[r2SCAN+D4] As2SSe2 (R-3m): average volume per atom = 22.2 A^3/atom
[r2SCAN meta-GGA] IrZrSb (F-43m): average volume per atom = 21.1 A^3/atom
[GGA-PBEsol] Ru3IrSr8 (Pm-3m): average volume per atom = 30.1 A^3/atom
[r2SCAN meta-GGA] SnIn7Au4 (P-43m): average volume per atom = 23.8 A^3/atom
[vdW-DF-cx] InPCl6 (P312): average volume per atom = 25.3 A^3/atom
[r2SCAN+D3(BJ)-ATM] RhBi2 (C2/m): average volume per atom = 24.2 A^3/atom [experimental value: RhBi2 (P21/c): volume = 24.14 Å³/atom (diffraction)]
[HSE06 hybrid DFT] magnesium boronitride (P6_3/mmc), -0.5% biaxial strain in the (11-20) plane: average volume per atom = 12.3 A^3/atom [experimental value: unstrained Mg3BN3 (P63/mmc): volume = 12.46 Å³/atom (diffraction)]
[SCAN+rVV10] half-Heusler PtTiGe, +1.5% biaxial strain in the (110) plane: average volume per atom = 17.4 A^3/atom
[r2SCAN meta-GGA] plumbic oxide (C2/m), at 6 GPa: average volume per atom = 12.7 A^3/atom [experimental value: PbO2 (P42/mnm) at ambient pressure: volume = 13.87 Å³/atom (diffraction)]
[HSE06 hybrid DFT] CrTaSiC3 (P3m1): average volume per atom = 12.0 A^3/atom
[DFT-LDA] Pb3SnSe3Te (R3m), -3% biaxial strain in the (0001) plane: average volume per atom = 27.1 A^3/atom
[r2SCAN meta-GGA] rock-salt ZnO (Fm-3m), +1% uniaxial strain along [001]: average volume per atom = 9.7 A^3/atom [experimental value: unstrained ZnO (P63mc): volume = 11.80 Å³/atom (diffraction)]